First-principles data

VSe2, sheet, +2.4% biaxial strain in its plane; SevenNet-0 (machine-learned potential) (remark: not the ground state; without LO-TO splitting); highest zone-center phonon 250 cm-1
rhombohedral CdSnO3 (cadmium metastannate) (space group R32); r²SCAN; computed smallest direct gap 1.116 eV [lab value: CdSnO3 (Pnma): optical gap 3.0 eV (at an unstated temperature)]